First-principles data

DFT-PBE run on AsCa4CsO3 (No. 187) finished: directionally averaged hole effective mass (harmonic mean) = 1.978 m0
DFT-PBE run on Au2Se3 (No. 43) finished: density = 8.578 g cm⁻³, nearest-neighbor distance averaged over all atoms = 2.516 angstrom, a-axis lattice constant = 12.05 angstrom, cell parameter along the b axis = 14.87 angstrom, lattice parameter c = 5.454 angstrom, average first-shell bond length around the Se site = 2.537 angstrom [expt.: Au2Se3 (amorphous): density 4.65 g/cm³]
DFT-PBE run on cubic Na2O4W, under biaxial strain of +2.4% in the (001) plane finished: density = 4.775 g cm⁻³, nearest-neighbor distance averaged over all atoms = 1.975 angstrom, min. Na–1NN distance = 2.392 angstrom, first-shell Na bond distance (max.) = 2.508 angstrom, strain along the (001) plane normal = -1.498 %
AM05 run on InN6Sc5 (No. 65), +2% (100) biaxial strain, out-of-plane dimension fixed finished: directionally averaged hole effective mass (harmonic mean) = 0.336 m0
DFT (r2SCAN) run on P2Se3, 2D sheet, uniaxially strained in-plane by -1%, normal to a shortest lattice vector finished: ionization potential = 5.63 eV
GW (G0W0@PBEsol) run on Ge4S2SeTe (No. 6) (remark: doubtful: the step to a band edge, which was taken from another method's bands, may not hold here) finished: calculated smallest valence-to-conduction band gap at the same k-point = 0.447 eV
PW91 run on Zr2V (P-6m2) (remark: doubtful) finished: Fermi-surface average of vF = 2.438 10⁵ m/s
DFT (LDA) run on GeSSe, 2D sheet (remark: doubtful) finished: ionization potential = 6.02 eV
revPBE run on O6Pb2SnZr (No. 123) finished: effective mass of electrons = 0.33 m0
DFT-PBE run on CHfSiTa (No. 160) finished: density of electronic states g(E) within roughly 0.2 eV on either side of the Fermi level = 0.559 states/eV per atom, Fermi-surface average of vF = 4.443 10⁵ m/s
DFT (r2SCAN) run on Fe2Hg2Nb2O9 (No. 165) finished: maximum local spin moment = 4.080 μB
DFT-PBE run on Sb4Se3Te3, sheet, +1.5% uniaxial strain along a shortest lattice vector finished: ionization potential = 5.23 eV
AM05 run on cubic AsIn (No. 216), +3% (110) biaxial strain, out-of-plane dimension fixed finished: ΔE vs. the undeformed cell = 19.13 meV atom⁻¹, average in-plane stress (σxx + σyy)/2 (tensile > 0) = 3.288 GPa
HSE06@PBE run on ordered AlP0.5As0.5 (No. 160), under biaxial strain of +0.5% in the (0001) plane finished: calculated energy band gap = 2.09 eV
PET-OMat-S (machine-learned potential) run on Cd4SSe2Te (No. 156) finished: elastic stiffness c44 = 13.84 GPa, ν_VRH = 0.337, longitudinal wave velocity of the polycrystalline aggregate = 3.504 km s⁻¹, transverse elastic wave velocity in the polycrystal = 1.737 km s⁻¹, elastic Debye temperature θD = 185.9 K
DFT (LDA) run on paraelectric hexagonal MnO3Y finished: magnetic moment per atom = 0.80 μB per atom [expt.: MnO3Y (hexagonal, P63cm): saturation moment per atom 0.04 μB (in a saturating field, average per Mn over oxygen-deficient strained film on Al2O3 with coexisting ferromagnetic and antiferromagnetic regions, SQUID magnetometry)]
SevenNet-0 (machine-learned potential) run on ordered In0.5Ga0.5Sb (No. 156) finished: cell volume per atom = 33.3 Å³/atom
DFT (LDA) run on Cu2PBr (P-6m2) finished: calculated energy band gap = 0.00 eV
DFT-PBE run on AsMnSbTi (No. 156) finished: density of electronic states g(E) within roughly 0.2 eV on either side of the Fermi level = 0.689 states/eV per atom, Fermi-surface average of vF = 3.117 10⁵ m/s, spin polarization ratio near the Fermi energy = 9.46 %, maximum local spin moment = 3.045 μB
Stillinger-Weber (force field) run on ordered ZnS0.5Se0.5 (No. 160) finished: lowest ω_opt(Γ) (< 0 if imaginary) = 98.04 1/cm
DFT-PBE run on Ce3HfO8 (No. 123), under an applied pressure of 4.5 GPa (remark: doubtful) finished: effective mass of electrons = 7.23 m0
DFT-PBEsol run on MoSi8Ti3 (No. 21), +1% (001) biaxial strain, out-of-plane dimension fixed finished: density of electronic states g(E) within roughly 0.4 eV on either side of the Fermi level = 0.323 states/eV per atom, ΔE vs. the undeformed cell = 2.959 meV atom⁻¹, average in-plane stress (σxx + σyy)/2 (tensile > 0) = 3.724 GPa
r2SCAN+D3(BJ)-ATM run on AlInO6Sc2 (No. 146) finished: effective mass of electrons = 0.51 m0
hybrid DFT (HSE06) run on open-framework Si (Si24) finished: calculated smallest valence-to-conduction band gap at the same k-point = 1.144 eV [expt.: smallest direct gap 1.51 eV (single crystal, optical absorption)]
PET-OMat-S (machine-learned potential) run on rhombohedral perovskite GeI3Rb finished: cell volume per atom = 46.5 Å³/atom [expt.: GeI3Rb (Pm-3m): volume 43.07 Å³/atom (diffraction)]
MACE-MPA-0 (machine-learned potential) run on CdO2SeZr (No. 123) finished: ΔEf = -1.86 eV per atom
PW91 run on O3W (No. 63), -3% [100] uniaxial strain finished: calculated smallest valence-to-conduction band gap at the same k-point = 1.528 eV [expt.: unstrained O3W (P21/c): smallest direct gap 3.5 eV (direct optical gap, photoelectrochemical)]
MACE-MPA-0 (machine-learned potential) run on BaMg2Sb2 (P-3m1) finished: VRH shear modulus G = 23.06 GPa, Young's modulus (Voigt–Reuss–Hill average) = 57.72 GPa, elastic stiffness c11 = 71.70 GPa, elastic stiffness c12 = 25.62 GPa, elastic stiffness c13 = 24.76 GPa, elastic stiffness c33 = 57.24 GPa
DFT-PBEsol run on InGa2AlP4 (Amm2), -2% biaxial strain in the (100) plane finished: first-shell Al bond distance (max.) = 2.396 angstrom, strain along the (100) plane normal = 1.360 %
SevenNet-0 (machine-learned potential) run on Nb2VW3 (Cmmm) finished: bulk elastic modulus = 249 GPa
r2SCAN+D3(BJ) run on ordered AlSe0.5S0.5 (No. 160) finished: cell volume per atom = 23.2 Å³/atom
HSE06@PBE run on HLi (No. 225), -1.5% [110] uniaxial strain finished: calculated energy band gap = 3.85 eV